- antifluorite dilithium sulfide (Fm-3m): GW (G0W0@PBE) calculated smallest direct gap 5.997 eV
- lead(II) metasilicate (PbSiO3) (Pm-3m): PBE0@PBE calculated band gap 3.2 eV
- InGaN2 (P-4m2), +1.8% shear strain between [110] and [001]: GFN1-xTB (tight binding) lowest optical phonon at the zone centre (negative if imaginary) 103.0 cm⁻¹
- Ir2Fe2Zn2O9 (P-3c1): PBE+U formation energy -1.4 eV/atom
- W2CoTa (F-43m), +1% isotropic strain within the (001) plane: SevenNet-0 (machine-learned potential) (remark: not the ground state) volume 15 Å³/atom
- ordered Hf0.5Zr0.5O2 (I4_1/a), +2% isotropic strain within the (001) plane: PET-OMat-S (machine-learned potential) energy relative to the unstrained cell 15.11 meV/atom, mean in-plane stress, positive in tension 10.24 GPa
- Sn8S3Se3Te2 (Pm): rev-vdW-DF2 lattice constant a 4.593 Å, lattice constant b 4.191 Å, lattice constant c 23.18 Å, density 5.723 g/cm³, mean distance to the nearest neighbour 2.749 Å, β of the conventional cell 90.05 °
- WSeO6 (P4mm): MACE-MPA-0 (machine-learned potential) volume 15 Å³/atom
- Zn4Pd2AuPt (Pmmm): DFT (PBEsol) density 12.68 g/cm³, mean distance to the nearest neighbour 2.651 Å, lattice constant a 3.545 Å, lattice constant b 5.650 Å, lattice constant c 5.666 Å, mean distance from the Pd site to its 12 nearest neighbours 2.710 Å
- HgNa4P2 (R-3m): r2SCAN meta-GGA lowest optical phonon at the zone centre (negative if imaginary) 54.66 cm⁻¹, mean electronic relative permittivity 5.291, long-wavelength refractive index (mean over directions) 2.300
- LaHfN2 (P4/mmm): DFT (PBEsol) volume 15 Å³/atom
- Pt2AlAgF12 (P-1): DFT (PBEsol) formation energy -1.8 eV/atom
- palladium diantimonide (PdSb2) (C2/c): DFT (PBEsol) density 7.841 g/cm³, mean distance to the nearest neighbour 2.595 Å, lattice constant a 7.298 Å, lattice constant b 6.760 Å, lattice constant c 6.785 Å, β of the conventional cell 117.7 °; vs experiment: PdSb2 (pyrite, Pa-3): density = 8.625 g/cm³ (298 K)
- ZnCdMg2O4 (P3m1), P3m1 configuration, 10% heteroatomic pairs: DFT (PBE) energy relative to the P3m1 order with 40% unlike pairs 2.316 meV/atom
- Bi2RuFeO6 (R3): MACE-MPA-0 (machine-learned potential) (remark: not the ground state) elastic constant C44 45.59 GPa
- W2SO9 (Cmmm), under 3 GPa: DFT (PBE) lattice constant a 7.243 Å, lattice constant b 11.65 Å, lattice constant c 3.751 Å, density 5.707 g/cm³, mean distance to the nearest neighbour 1.771 Å, shortest distance from O to its first shell of neighbours 1.609 Å
- Hf2WTiO8 (Pm), -1.6% biaxial strain in the (001) plane: DFT (PBEsol) net magnetic moment 0.0 μB/atom
- ordered Sn0.125Ge0.875 (P-43m), using the SnSi7 cell parameters: DFT-LDA calculated band gap 0.0 eV; vs experiment: Sn0.125Ge0.875 (alloy, Fd-3m): band gap = 0.46 eV (film, 295 K, photoluminescence peak)
- trisilver arsenide (Ag3As) (Pmm2), -2% isotropic strain within the (001) plane: optB86b-vdW density of states within about 0.2 eV of the Fermi level 0.315 states/eV per atom, mean Fermi velocity 7.464 10⁵ m/s, energy relative to the unstrained cell 4.247 meV/atom, mean in-plane stress, positive in tension -2.029 GPa
- VTi3O8 (P-4m2), under 7.5 GPa: DFT (PBE) volume 11 Å³/atom
- TiZr2HfSi4 (Pm), -3% isotropic strain within the (001) plane: DFT (PBE) volume 16 Å³/atom
- SnMg4SiO8 (P2/m): DFT (PBE) lattice constant a 5.124 Å, lattice constant b 2.973 Å, lattice constant c 9.482 Å, density 4.280 g/cm³, mean distance to the nearest neighbour 1.956 Å, β of the conventional cell 92.42 °
- Nb2Ta4N3 (Cm), +1% isotropic strain within the (001) plane: r2SCAN meta-GGA lattice constant a 5.359 Å, lattice constant b 9.256 Å, lattice constant c 4.910 Å, density 12.98 g/cm³, mean distance to the nearest neighbour 2.157 Å, shortest distance from Ta to its first shell of neighbours 2.150 Å
- Fe2Co3Pd3 (P-4m2), on the lattice of Fe2Co3Ni3: RPBE net magnetic moment 1.4 μB/atom
- β-zirconium chloronitride, -3% isotropic strain within the (0001) plane: DFT-LDA hole mass (harmonic mean over directions) 0.739 m_e, energy relative to the unstrained cell 26.27 meV/atom, mean in-plane stress, positive in tension -8.825 GPa
- ordered Ge0.75Si0.25 (P6_3mc): Tersoff (force field) (remark: without LO-TO splitting) highest zone-center phonon frequency 427 cm-1
- SnO2, sheet, on the lattice of PtO2: r2SCAN meta-GGA mean distance to the nearest neighbour 2.076 Å, height between the outermost atoms 2.055 Å, mean distance from the Sn site to its 6 nearest neighbours 2.076 Å
- niobium(III) nitride (NbN) (Fm-3m): vdW-DF-cx elastic constant C44 81.20 GPa, Poisson's ratio (Hill average) 0.314, longitudinal speed of sound in a polycrystal 7.881 km/s, transverse speed of sound in a polycrystal 4.102 km/s, elastic Debye temperature 621.3 K; vs experiment: C44 = 117 GPa (295 K, neutron scattering), Poisson's ratio = 0.26 (sound velocity), Debye temperature = 363 K (calorimetric, heat capacity); NbN (hexagonal epsilon-NbN, P63/mmc): longitudinal speed of sound = 8.77 km/s (ceramic, 300 K, ultrasonic interferometry), transverse speed of sound = 4.91 km/s (ceramic, 300 K, ultrasonic interferometry)
- ditantalum pentoxide (Ta2O5) (Cmmm): DFT (PBEsol) density 7.584 g/cm³, mean distance to the nearest neighbour 1.936 Å, lattice constant a 3.845 Å, lattice constant b 13.02 Å, lattice constant c 3.865 Å, shortest distance from Ta to another atom 1.903 Å; vs experiment: Ta2O5 (orthorhombic): density = 8.27 g/cm³
- BaSrZr2S6 (P-6m2), at 1 GPa: r2SCAN meta-GGA calculated band gap 0.0 eV
- PbSi3C4 (P3m1): PET-OMat-S (machine-learned potential) elastic constant C44 99.88 GPa
- AlNbTiC (P-3m1), +1.5% isotropic strain within the (0001) plane: SCAN density of states within about 0.2 eV of the Fermi level 0.303 states/eV per atom